Computed values

CdI2-type MgI₂, free-standing 2D crystal, 3-layer
functional: r2SCAN+D3(BJ)
ionization potential (IP): 6.65 eV

rhombohedral Sb₂Se₃ [R3̄m], free-standing 2D crystal, layer count 1
functional: HSE06+D3(BJ)
ionization potential (IP): 5.76 eV
experiment: Sb2Se3 (orthorhombic, Pbnm setting, Pnma): ionisation energy = 5.13 eV ((100) face, XPS valence band edge and secondary electron cut-off)

ZrTiO4 [C2/m], (100) surface, 12.1 Å film
functional: DFT (LDA)
ionization potential (IP): 7.70 eV

MoW₂S₆ [Cm], free-standing 2D crystal, 2-layer
functional: HSE06@PBE
remark: doubtful
ionization potential (IP): 5.59 eV

Cd₂MgSeTe₂ [P3m1], (112̄0) surface plane, 8.9-Å-thick slab
functional: DFT (LDA)
ionization potential (IP): 5.73 eV

ordered Hf₀.₅Zr₀.₅Se₂ [C2/m], free-standing 2D crystal, 4-layer
functional: DFT-HSE06
ionization potential (IP): 5.93 eV

ordered Hf₀.₅Zr₀.₅S₂ [P2/m], free-standing 2D crystal, 2-layer
functional: DFT-PBEsol
ionization potential (IP): 6.34 eV

ordered Ga₀.₂Al₀.₈Sb [R3m], (112̄0) surface plane, 4.3-Å-thick slab
functional: BLYP+D3
ionization potential (IP): 4.64 eV

ZnSiN2 [R3m], (11-20) surface, 6.2 Å film
functional: HSE06@PBE
ionization potential (IP): 6.63 eV

MoS₂, free-standing 2D crystal
functional: DFT-HSE06
ionization potential (IP): 6.40 eV

CdPbTe₂ [R3m], free-standing 2D crystal, 3-layer
functional: DFT (LDA)
remark: doubtful
ionization potential (IP): 4.82 eV

SnGeSiN₄, (100)-oriented film, ~14 Å thick, indexed on the ordered crystal's axes
functional: DFT-r2SCAN
ionization potential (IP): 5.03 eV